r²SCAN+rVV10 run on H2SiCO (space group P-62m) finished: computed band gap Eg = 4.73 eV
HSE06 run on Sr2NCl (space group R-3m) finished: computed band gap Eg = 2.88 eV
r²SCAN run on Sr6NbO8 (space group Fm-3m) finished: computed band gap Eg = 0.27 eV
HSE06 run on La2MgO4 (space group Pbam) finished: computed band gap Eg = 3.73 eV
HSE06 run on As2O5 (space group Pnma) finished: computed band gap Eg = 2.98 eV
r²SCAN+rVV10 run on TeO2 (space group Pbcn) finished: computed band gap Eg = 2.95 eV [experimental value: TeO2 (P41212): band gap 3.58 eV (powder, 295 K, diffuse reflectance)]
HSE06 run on Li2Sr3Al2ON4 (space group P21/c) finished: computed band gap Eg = 3.42 eV
HSE06 run on K2In2GeSe6 (space group Cc) finished: computed band gap Eg = 2.12 eV